First-principles data

We ran HSE on EuNiZnAl2 (I4mm, #107) and found that its calculated energy gap is 0.00 eV.
When CsRbTl2Hg2S4 (P2, #3) is calculated with r²SCAN, the calculated energy gap is 1.86 eV.
We ran HSE on zinc-blende MgSe (F-43m, #216) and found that its calculated energy gap is 3.66 eV. As measured, it has a band gap of 4.0 eV (zincblende).
When Y3PdZn3Si2 (P-62m, #189) is calculated with WC, the calculated energy gap is 0.00 eV.
When AuCu4Pd (F-43m, #216) is calculated with DFT-LDA, the calculated energy gap is 0.00 eV.
When Bi4TeSO12 (C222, #21) is calculated with r2SCAN+D3(BJ)-ATM, the calculated energy gap is 2.47 eV.
We ran TASK on Cs2BaMg2S4 (C2/m, #12) and found that its calculated energy gap is 4.55 eV.
We ran GGA-PBEsol on In2AlN3 (P-3m1, #164) and found that its calculated energy gap is 1.19 eV.
We ran HSE on Hf2SiN (P6_3/mmc, #194) and found that its calculated energy gap is 0.00 eV.
When Ga5AlP5As (P3m1, #156) is calculated with MN12-SX, the calculated energy gap is 1.97 eV.
We ran evGW0@PBEsol on AlB2N3 (Cmc21) (at 12 GPa) and found that its calculated energy gap is 6.07 eV.
We ran r2SCAN+D3(BJ) on ordered ZnSe0.5Te0.5 (P-4m2, #115) (uniaxial strain ε = +1.5% along [001]) and found that its calculated energy gap is 1.48 eV. Measurements on unstrained ZnSe0.5Te0.5 (alloy, F-43m) find a band gap of 2.12 eV.
We ran HSE on PtNi3Si2 (P4mm, #99) and found that its calculated energy gap is 0.00 eV.
When W2Mo4Co3Ru (Amm2) is calculated with HSE, the calculated energy gap is 0.00 eV.
When Y3Pd2Zn (P4/mmm) is calculated with HSE, the calculated energy gap is 0.00 eV.
We ran HSE on In5P2As3 (Cm) (at 3 GPa) and found that its calculated energy gap is 1.02 eV. Experiment gives In5P2As3 (alloy, F-43m) a band gap of 0.79 eV (film, 77 K, photoluminescence).